Crystal & Symmetry & Case & measured & Method & V/N [Å^3/atom] \\
\hline
tetragonal WSi2 & I4/mmm & -1.2% biaxial strain in the (001) plane & unstrained WSi2 (I4/mmm): volume 13.48 Å³/atom (diffraction) & LAK & 13.2 \\